When titanium(IV) nitrate (P2_1/c) is calculated with HSE06, the theoretical E_g^dir is 4.72 eV.
When iron(II) perrhenate (C2/m) is calculated with r2SCANh, the theoretical E_g^dir is 1.54 eV and the ρ is 5.15 g/cc.
We ran HSE06 on CdAl4O7 (C2/c) and found that its theoretical E_g^dir is 4.92 eV.
We ran HSE06 on half-Heusler ScNiSb (F-43m) and found that its theoretical E_g^dir is 1.55 eV and its theoretical band gap with SOC is 0.35 eV. Measurements on ScNiSb (F-43m) find a band gap of 0.38 eV (Arrhenius fit of resistivity).